Calculated properties

| Compound | Space group | Case | Method | Result | measured |
|---|---|---|---|---|---|
| tetragonal LaVO4 | I41/amd | +2% uniaxial strain along [001] | PBEsol | cell length a 7.380 Å; unit-cell parameter c 6.623 Å; density ρ 4.674 g/cm3; mean NN distance 1.838 Å; minimum first-shell distance around V 1.718 Å; first-shell V bond distance (max.) 1.718 Å | unstrained LaVO4 (I41/amd): a = 7.458, c = 6.542 Å (X-ray diffraction) |
| rock-salt yttrium nitride | - | - | HSE06 | cell length a 4.882 Å; density ρ 5.876 g/cm3; mean NN distance 2.441 Å; minimum first-shell distance around Y 2.441 Å; first-shell Y bond distance (max.) 2.441 Å | a = 4.894 Å (powder), density = 5.887 g/cm³ (X-ray) |